[MACE-MPA-0 (machine-learned potential)] ZrVN2 (P4/mmm): volume = 10.8 Å³/atom
[SevenNet-0 (machine-learned potential)] AuAlO2 (R3m), at 4.5 GPa: volume = 11.0 Å³/atom
[PET-MAD-S 1.6 (machine-learned potential)] Cd4TeSSe2 (P3m1), -1.5% biaxial strain in the (0001) plane: volume = 28.9 Å³/atom
[DFT-PBE] Co4B3 (No. 15), under biaxial strain of +1.5% in the (100) plane: volume = 8.5 Å³/atom
[MACE-MPA-0 (machine-learned potential)] Zr3Ti3C4 (P3m1): volume = 14.3 Å³/atom
[MACE-MPA-0+D3(BJ) (machine-learned potential)] Mg7ZnO8 (P2/m): volume = 9.4 Å³/atom
[PET-MAD-S 1.6+D3(BJ) (machine-learned potential)] In4TeSeS2 (No. 156): volume = 29.2 Å³/atom
[PET-OMat-S (machine-learned potential)] Ge4SnSe5 (No. 139): volume = 24.1 Å³/atom
[PBE+D3(BJ)] Mo3ReS8 (No. 187), uniaxial strain ε = +1% along [11-20]: volume = 17.2 Å³/atom
[DFT (r2SCAN)] SrCaTiZrO6 (No. 216): volume = 12.9 Å³/atom
[DFT-PBEsol] TiO2 (No. 227): volume = 24.2 Å³/atom; vs measured: TiO2 (P42/mnm): volume 10.39 Å³/atom (diffraction)
[DFT-PBE] YFeCu (No. 74), under biaxial strain of -1% in the (001) plane: volume = 16.3 Å³/atom
[DFT-PBE] Li2H2SbCl (Pm), at 5 GPa: volume = 14.4 Å³/atom
[DFT (LDA)] OsIrSe4 (No. 10), under 3 GPa: volume = 19.0 Å³/atom
[DFT (LDA)] NaBiO3 (R-3c): volume = 13.1 Å³/atom; vs measured: NaBiO3 (R-3): volume 14.30 Å³/atom (diffraction)
[DFT-PBE] NaCl-type LaTe: volume = 34.1 Å³/atom; vs measured: volume 32.91 Å³/atom (diffraction)